[r²SCAN] PdO2 (P-3m1): heat of formation = -0.43 eV/atom
[r2SCAN+rVV10] Sc2S5 (C2): crystal density = 3.04 g/cm^3, energy above the convex hull of competing phases = 192 meV per atom, cohesive energy of the solid = 4.79 eV/atom
[r²SCAN] Sn3Au2Mn (R-3c): largest atomic magnetic moment = 3.80 Bohr magnetons, magnetization = 0.00 T, absolute spin polarisation at the Fermi level = 0.00 %, ferromagnetic stabilization energy relative to the lowest competing magnetic order = -35 meV per magnetic atom
[r2SCAN+rVV10] Bi2S3 (R-3m), without spin polarization: volume = 26.2 Å3/atom [expt.: Bi2S3 (Pnma): volume = 25.36 Å³/atom (diffraction)]
[r²SCAN] (101) AlBrF4 surface (P21/c): ionization potential (IP) = 8.78 eV
[HSE06] SeO2 (Cccm): calculated direct band gap = 5.37 eV
[r²SCAN] GaTi6C (R-3): shear modulus G = 61 GPa, Young's modulus E = 158 GPa
[r²SCAN] Ti2CrN4 (Fd-3m): heat of formation = -1.13 eV/atom
[r²SCAN] nickeline (NiAs), (11-24) surface plane, without spin polarization: surface energy σ = 1.03 J m⁻²
[r²SCAN] (10-17) Ni4ScP2 surface (R-3m), without spin polarization: work function = 4.65 eV
[r²SCAN] (100) Zn11Hf3 surface (Immm): work function = 4.63 eV
[r²SCAN] (103) CuPd2Ni2 surface (I4/mmm): surface energy σ = 1.79 J m⁻²
[r²SCAN] AlInSi2S6 (R3): bulk modulus B = 31 GPa
[r²SCAN] BaIr2Si2 (I4/mmm): crystal density = 9.35 g/cm^3, energy above the convex hull of competing phases = 57 meV per atom, cohesive energy of the solid = 6.03 eV/atom, D(EF) = 0.20 per eV per atom
[r2SCAN+U] Mo2AlFeNa2O10 (P1): crystal density = 3.79 g/cm^3, energy above the convex hull of competing phases = 68 meV per atom
[r²SCAN] SnIn2Ti (P-62m): heat of formation = -0.17 eV/atom